{"compound": "NbWCN", "space_group": "P3m1", "system": "(11-20) surface, 4.4 Å film", "method": "GGA-PBEsol", "calculated band gap [eV]": 0.00}
{"compound": "4H-SnSe2", "system": "two-dimensional (2D) nanosheet, 5 layers", "method": "HSE06@PBE", "calculated band gap [eV]": 0.90, "experimental value": "bulk SnSe2 (P-3m1): band gap 1.2 eV (300 K, optical absorption)"}
{"compound": "Ca8BiSb3O2", "space_group": "Amm2, No. 38", "method": "PBE0@PBE", "calculated band gap [eV]": 2.36}
{"compound": "Au3NbSe3S", "space_group": "R3m", "method": "HSEsol", "calculated band gap [eV]": 1.21}
{"compound": "B1 LiCl (110)", "system": "3.6 Å film", "method": "r²SCAN", "calculated band gap [eV]": 6.05, "experimental value": "bulk LiCl (Fm-3m): band gap 9.5 eV (approximate, exciton absorption not clearly separated, optical absorption)"}
{"compound": "Ge2N2O", "space_group": "Cmc21", "method": "GGA-PBEsol", "calculated band gap [eV]": 2.41}
{"compound": "BAs", "space_group": "P6_3/mmc, No. 194", "system": "two-dimensional (2D) nanosheet, 2 layers", "method": "HSE", "remark": "doubtful: the k-points may have missed a band edge, or a crossing of bands", "calculated band gap [eV]": 0.70, "experimental value": "bulk BAs (zincblende, F-43m): band gap 1.82 eV"}
{"compound": "ordered Sc0.8In0.2N (001)", "space_group": "I4/m, No. 87", "system": "6.8 Å film", "method": "r²SCAN+rVV10", "calculated band gap [eV]": 1.58}
{"compound": "ordered Sn0.5Ge0.5O2", "space_group": "P-42_1m, No. 113", "method": "PBE0@PBE", "calculated band gap [eV]": 3.52}
{"compound": "ordered BiBr0.5I2.5", "system": "two-dimensional (2D) nanosheet", "method": "HSE06@PBE", "calculated band gap [eV]": 3.32}
{"compound": "BaGaAu4", "space_group": "P6/mmm", "method": "DFT-LDA", "calculated band gap [eV]": 0.00}
{"compound": "ordered BTa0.5Nb0.5O4", "space_group": "I-4m2, No. 119", "method": "GGA-PBEsol", "calculated band gap [eV]": 3.01}